r2SCANh run on F3Ni (R-3, no. 148) finished: calculated least direct gap = 2.28 eV, density = 4.51 g/cm³
r2SCAN+rVV10 run on I2V (Fd-3m, no. 227) finished: volume = 32 Å³ per atom
r²SCAN run on rhombohedral IKO3 (R3m, no. 160) finished: density = 3.98 g/cm³, energy above competing phases = 8 meV/atom, cohesive energy = 3.11 eV/atom [measured: IKO3 (P1): density = 3.89 g/cm³ (298 K)]
r²SCAN run on Sr(ClO4)2 (P-1) finished: volume = 13 Å³ per atom [measured: Sr(ClO4)2 (Pbca): volume = 14.79 Å³/atom (298 K, diffraction)]
r²SCAN run on B6Mo2U (Immm, no. 71), NM calculation finished: volume = 10 Å³ per atom
PBEsol+U+V (U and V by linear response) run on FeO8S2Sr (C2/m, no. 12) finished: largest moment of an atom by PBEsol+U+V = 3.44 μB
r2SCAN+rVV10 run on Cs2I5OTa (I4mm, no. 107) finished: density = 4.93 g/cm³, energy above competing phases = 68 meV/atom, cohesive energy = 3.67 eV/atom
r2SCAN+U+rVV10 run on LuFe2O4 (R-3m) finished: density = 6.82 g/cm³, energy above competing phases = 65 meV/atom, states at Fermi level = 0.15 per eV per atom
r²SCAN run on Ba5PdZn4 (P-1) finished: energy of formation = -0.3 eV per atom
r²SCAN run on LuMg3 (R-3m) finished: density = 4.26 g/cm³, energy above competing phases = 19 meV/atom, cohesive energy = 2.39 eV/atom, states at Fermi level = 0.77 per eV per atom
r²SCAN run on LiO4Sr2Tl (I4/mmm, no. 139) finished: net moment = 0.0 μB per atom
GGA-PBE run on cryolite-type Na3YCl6 (P21/c) finished: bulk modulus = 17 GPa
r2SCAN+rVV10 run on AuO (I4_1/a, no. 88) finished: volume = 15 Å³ per atom
the free ion's multiplets run on B2Np (P6/mmm, no. 191) finished: free f ion's effective moment at 300 K = 3.8 μB
r²SCAN run on AlC3Ta2Ti2 MAX phase finished: density = 8.66 g/cm³, cohesive energy = 7.26 eV/atom, states at Fermi level = 0.53 per eV per atom
r²SCAN run on B2PdRh5Sc2 (P4/mmm, no. 123) finished: energy of formation = -0.8 eV per atom
r²SCAN run on Ir3LaOsY (R-3m, no. 166) finished: volume = 19 Å³ per atom
r²SCAN run on NiO6Sr2Ta (R-3, no. 148) finished: largest atomic moment = 1.54 μB, magnetisation = 0.00 T, lead of parallel spins over the best other order = -3 meV per magnetic atom
GGA-PBE run on FeKO6Si2 (Fdd2, no. 43) finished: energy of formation = -2.3 eV per atom
r2SCAN+U run on BeMnTiO4 (Imma) finished: volume = 10 Å³ per atom
r2SCAN+U fit to orders, mean field run on calcite-type BO3V (R-3c, no. 167) finished: mean-field Curie temperature by the fit to orders = 79 K
r²SCAN run on Ni3S2SbSn (R-3m, no. 166) finished: energy of formation = -0.3 eV per atom
RPBE run on LiPt (P-6m2, no. 187), compare: elements finished: volume in RPBE = 14.30 Å³ per atom, formation energy in RPBE = -0.606 eV per atom [measured: volume = 13.62 Å³/atom (diffraction)]
r2SCAN+rVV10 run on Cs2S (P4/nmm) finished: net moment = 0.0 μB per atom
r²SCAN run on AlF3 (R32) finished: net moment = 0.0 μB per atom
GGA-PBE run on Au2Bi2Li3Na (Pm, no. 6) finished: net moment = 0.0 μB per atom
GGA-PBE run on B2NiS2 (P-6m2, no. 187), NM calculation finished: energy of formation = -0.1 eV per atom
r2SCAN+rVV10 run on CaPdF4 (I4/mcm), no spin finished: density = 4.66 g/cm³, cohesive energy = 4.55 eV/atom [measured: CaPdF4 (KBrF4 type, I4/mcm): density = 4.59 g/cm³ (pycnometry)]
r²SCAN run on delafossite CoCuO2 (R-3m, no. 166) finished: density = 6.56 g/cm³, energy above competing phases = -60 meV/atom, cohesive energy = 4.69 eV/atom
GGA-PBE run on Ba4NiCoN4 (P4/mmm) finished: energy of formation = -0.4 eV per atom
GGA-PBE run on CaZn6Zr2 (P6/mmm, no. 191) finished: volume = 19 Å³ per atom
r2SCAN+U run on AlFeNd2O6 (P2_1/c, no. 14) finished: energy of formation = -3.2 eV per atom